First-principles data

Crystal, Space group, experiment, Theory, Remark, Calculated VBM–CBM gap [eV]
Ag8F28NbSc3Zn4, P1, -, HSE06, -, 2.0
Bi12CoIn3O28 (bismuth cobalt indium oxide), C2, -, HSE06, -, 1.8
B3NdO6, C2/c, -, r²SCAN, 4f levels left out, 6.2
SrLaCl5 (strontium lanthanum chloride), C2/c, -, r²SCAN, -, 4.4
pyrochlore Ge2O7Y2, -, -, HSE06, -, 5.3
scheelite-type DyNaO8W2, I-4, -, HSE06, 4f levels left out, 5.4
Be8Mg7P32RuSi16, P1, -, HSEsol, -, 1.0
Ag8Mg16InAl7Te32, I-42m, -, HSEsol, -, 2.5
ordered LaTe0.25S0.75, P6_3/mmc, -, HSE06, -, 0.0
Gd-Al compound GdAl4, Imma, -, r²SCAN, -, 0.0
Lu6In5AlO18 (lutetium indium aluminum oxide), Cm, -, r²SCANh, -, 3.4
ZrSnO4 (zirconium tin oxide), Cmmm, -, HSE06, -, 3.9
In7IrSe20, P1, -, HSE06, -, 1.7
AsIrSe, P2_13, -, HSE06, -, 2.1
NaAlTe2 (sodium aluminum telluride), I4/mcm, -, an optimally tuned hybrid with spin-orbit coupling, -, 2.4
LaRhSi3 (lanthanum rhodium silicide), I4mm, "band gap = 0 eV (a metal, no gap)", r²SCAN, -, 0.0